Computed values

DFT (PBEsol) predicts that a neutral As-on-Mn antisite in KMnAs (space group P4/nmm) (24-atom cell) has a mean outward shift of the defect site's first shell of neighbours of 0.231 Å and a largest shift of a host atom of 0.231 Å. DFT-LDA gives a substitutional nitrogen impurity at the oxygen site (site 4 of 4) in Ru₃IrO₈ (space group No. 10) (with 6.25% nitrogen) a density of states within about 0.4 eV of the Fermi level of 0.569 states/eV per atom. vdW-DF-C09 predicts that ordered Ga₀.₈Al₀.₂Sb (space group No. 8) has a computed widest gap near the Fermi level of 0.231 eV and a computed gap between filled and empty levels of 0.231 eV. Measurements on Ga0.8Al0.2Sb (alloy, F-43m) find a band gap of 0.94 eV (300 K, cast ingot, p-type 8.6e17 to 2.8e18 cm-3, optical). DFT (PBEsol) gives a (112̄0)-oriented TaWN₂ surface (space group No. 156) (film thickness 9.0 Å) a computed band gap of 0.00 eV. DFT (PBEsol) predicts that a neutral zinc antisite on the scandium site in ScZnInO₄ (space group No. 160) (28-atom simulation cell) has a mean outward shift of the defect site's first shell of neighbours of 0.003 Å and a largest shift of a host atom of 0.069 Å. MACE-MPA-0+D3(BJ) (machine-learned potential) predicts that the (110) surface plane of cadmium(II) telluride (CdTe) (film thickness 4.7 Å) has a surface energy of 0.31 J/m2. DFT (PBE) gives a substitutional selenium impurity at the antimony site (site 3 of 3) in ordered InAs₀.₄Sb₀.₆ (space group No. 8) (sublattice concentration 1/9) a lattice constant a of 7.939 Å, a lattice constant b of 4.571 Å, a lattice constant c of 18.73 Å, a mean distance from the doped site to its 4 nearest neighbours of 2.805 Å and a change in volume per atom of -0.302 %. PBE+D3 predicts that a (112̄0)-oriented HgZnSeTe surface (space group No. 160) (film thickness 8.6 Å) has an electron affinity of 4.30 eV. DFT (PBEsol) gives Al₂B₃N₅ (space group No. 160) a lattice constant a of 2.783 Å and a lattice constant c of 34.30 Å. PBE+D3(BJ) predicts that orthorhombic plumbous oxide has a formation energy of -1.13 eV/atom. When it is measured, the formation enthalpy is -217.3 kJ/mol (massicot, 298 K). DFT (PBEsol) predicts that the (110) surface plane of anatase (titanium(IV) oxide) (film thickness 6.7 Å) has a surface energy of 1.38 J/m2. Experimentally, TiO2 (anatase, I41/amd) has a mean surface energy of 0.74 J/m² (anhydrous surface). DFT (r2SCAN) gives NiCoAl₄ (space group No. 97) a volume of 13.7 Å³/atom. DFT (PBEsol) gives a substitutional chromium impurity at the tin site (site 1 of 2) in CdZnSn₂O₆ (space group No. 146) (sublattice concentration 1/8) a net spin moment of the cell of 1.999 μB and a largest spin moment on one atom of 1.927 μB. rev-vdW-DF2 gives a (100)-oriented Nb₂Mo₃ surface (space group No. 12) (film thickness 13.0 Å) a work function of 3.83 eV. DFT-LDA predicts that the (11-20) surface of Ti2ZrCN2 (space group P3m1) (6.2 Å film) has a density of states within about 0.2 eV of the Fermi level of 0.464 states/eV per atom. DFT (PBE) gives ordered Al₀.₅Ga₀.₅N (space group No. 156) a volume of 11.2 Å³/atom. DFT (PBEsol) gives SrCaTi2O6 (space group Fm-3m) a mean electronic relative permittivity of 6.340. WC gives HfIr₃Co₂RhAs₄ (space group No. 38) a density of states within about 0.4 eV of the Fermi level of 0.617 states/eV per atom. DFT (PBEsol) gives a (111)-oriented cubic strontium difluoride surface (film thickness 16.6 Å) an ionization energy of 7.75 eV. Experiment gives SrF2 (Fm-3m) an ionisation energy of 10.96 eV (printed as work function, counted from valence band top). DFT (PBE) gives a neutral carbon interstitial defect in rock salt scandium(III) nitride (space group No. 225) (54-atom simulation cell) (remark: doubtful: the moment doesn't fit the electron count, so bands are partly filled on this k-mesh) a computed gap between filled and empty levels of 0.000 eV. DFT (r2SCAN) gives a substitutional gallium impurity at the tin site (next to 1 Ge and 3 Si) in ordered Sn₀.₅Ge₀.₂₅Si₀.₂₅ (space group No. 160) (sublattice concentration 1/14) (remark: doubtful: it includes the strain energy of another functional's geometry) a substitution energy of -0.06 eV. optB88-vdW gives a two-dimensional (2D) nanosheet of tetradymite (Bi₂Te₂S) (N = 2 layers) a computed smallest direct gap of 0.746 eV. When bulk Bi2Te2S (R-3m) is measured, the band gap is 0.22 eV (polycrystal, from the Seebeck coefficient against temperature). DFT (PBEsol) predicts that Ca6MnN5 (space group P63/mcm) has a largest spin moment on one atom of 1.718 μB. PET-MAD-S 1.6 (machine-learned potential) gives the (112̄0) surface plane of lithium aluminum disulfide (LiAlS₂) (space group No. 156) (film thickness 7.5 Å) a surface energy of 0.35 J/m2.